Calculated properties

With PBEsol, we obtain for an oxygen-on-nitrogen substitution (O_N) (next to 5 Sc and 1 Ti) in Sc3TiN4 [Cmmm, no. 65] (1/16 substitution) an electronic DOS in a window of about ±0.4 eV centered on the Fermi energy of 0.211 states/eV per atom.
Calculations on KCuC2 [P4/mmm, no. 123] with v2-sregTM yield a hole effective mass (harmonic mean over directions) of 1.125 m₀.
Calculations on a (010)-oriented surface of HgZn2SSe2 [Cm, no. 8] (6.0 Å slab) with r2SCAN+D4+SOC yield a CBM depth below vacuum of 4.00 eV.
With MACE-MPA-0 (machine-learned potential), we obtain for an aluminum-on-platinum substitution (Al_Pt) (4-fold site) in Ba2Pt3CuGe4 [C222, no. 21] (1/9 substitution) a ΔE_sub of 0.51 eV.
Calculations on a (110)-oriented surface of CdF2 [P42/mnm, no. 136] (14.5 Å slab) with HSEsol+SOC yield a calculated direct band gap of 4.361 eV. Experiment gives bulk CdF2 (Fm-3m) a smallest direct gap of 8.7 eV.
With r2SCAN, we obtain for an arsenic-on-sulfur substitution (As_S) (next to 4 Zn) in Mg3Zn4S2Se5 [R3m, no. 160] (1/6 substitution) a net spin magnetisation per cell of 1 Bohr magnetons and a maximum local spin moment of 0.316 Bohr magnetons.
With r2SCAN, we obtain for Ti substituting for Al (site 1 of 2) in D022 TaAl3 [I4/mmm] (1 in 27) a cell length a of 3.855 angstrom, a lattice parameter c of 8.472 angstrom, an avg. dopant–NN distance (12 neighbors) of 2.827 angstrom and a relative change in volume per atom of 0.618 %.
Calculations on a slab cut parallel to the (10-10) plane of Mo2Zn (t_film ≈ 12 Å, surface ∥ parent {211}_cubic, outermost Mo → W) with MGGAC yield an electronic DOS in a window of about ±0.2 eV centered on the Fermi energy of 0.726 states/eV per atom.